With r²SCAN, we obtain for CaCO₃ in No. 198 an average volume per atom of 12.5 Å³ per atom. When CaCO3 (R-3c) is measured, the volume is 12.29 Å³/atom (298 K, diffraction).
With r2SCAN+rVV10, we obtain for GdTlCs₂Te₄ in No. 121 (remark: the magnetic order is undecided) a highest magnetic moment on any atom of 7.06 Bohr magnetons, a saturation magnetisation μ_0M_s of 0.25 T and an energy gain of the FM state over the most stable alternative spin configuration of 0.0 meV per magnetic atom.